According to PET-OMat-S (machine-learned potential), HfPdFeGa (#119) has a volume per atom of 15.2 A^3/atom. At the r2SCAN+SOC level, TiMoPbC (#186) shows a volume per atom of 15.5 A^3/atom. At the PET-OMat-S (machine-learned potential) level, SrAuIn (#62) ((001) biaxial strain, ε = +1.5%) shows a volume per atom of 27.3 A^3/atom. According to HSE06+D3(BJ), C12H12CrO6 (#146) (under 0.5 GPa pressure) has a volume per atom of 9.5 A^3/atom. In the lab, C12H12CrO6 (R3) at ambient pressure shows a volume of 10.30 Å³/atom (293 K, diffraction). According to WC, SrZnSi (#187) has a volume per atom of 23.2 A^3/atom. At the DFT-PBEsol level, CaNiPt3S5O3 (#8) (remark: not the ground state; doubtful) shows a volume per atom of 18.2 A^3/atom. According to DFT-PBEsol, Co5Pd4Ni (#156) has a volume per atom of 12.3 A^3/atom. At the AM05 level, Cu2NiSn (P4/mmm) shows a volume per atom of 13.2 A^3/atom. In experiments on Cu2NiSn (Fm-3m), the volume is 13.26 Å³/atom (diffraction). According to DFT (LDA), PPbF7 (#2) has a volume per atom of 11.6 A^3/atom. According to DFT-HSE06, Ag2AlInSTe3 (#1) has a volume per atom of 29.8 A^3/atom. According to PET-OMat-S (machine-learned potential), Pd5AuBi4 (#71) (under 8 GPa pressure) has a volume per atom of 20.3 A^3/atom. At the DFT-PBEsol level, ScTiSnN (#187) shows a volume per atom of 15.2 A^3/atom. At the PET-OMAD-S (machine-learned potential) level, Hf3ZrRu4 (Pmmm) shows a volume per atom of 16.6 A^3/atom. At the HSE06+D3 level, CH3F2NOS (#2) ((100) biaxial strain, ε = -1%) shows a volume per atom of 11.3 A^3/atom. At the DFT-r2SCAN level, Sc6Sn2S (#164) shows a volume per atom of 22.0 A^3/atom. According to DFT-r2SCAN, Rb2AsGeH (#11) has a volume per atom of 28.5 A^3/atom.